DFT results

* cuprite Cu2O, +3% [111] uniaxial strain: PBE+D3 (remark: without LO-TO splitting) maximum zone-center phonon frequency (no LO-TO splitting) 636 cm⁻¹; vs measured: unstrained Cu2O (cuprite, Pn-3m): highest zone-centre phonon = 605 cm⁻¹ (single crystal, infrared reflectance with Kramers-Kronig transformation)
* Ge5Si3 [P3m1]: PET-MAD-S 1.6 (machine-learned potential) (remark: without LO-TO splitting) maximum zone-center phonon frequency (no LO-TO splitting) 475 cm⁻¹
* fluorite-type CuAl2 [Fm-3m]: GGA-PBEsol (remark: without LO-TO splitting) maximum zone-center phonon frequency (no LO-TO splitting) 287 cm⁻¹
* MoSSe [No. 164], +1.5% [0001] uniaxial strain: PBE+D3(BJ) (remark: without LO-TO splitting) maximum zone-center phonon frequency (no LO-TO splitting) 439 cm⁻¹; vs measured: MoSSe (Janus 2H-type monolayer, P3m1): highest zone-centre phonon = 444 cm⁻¹ (monolayer, 10 K, Raman)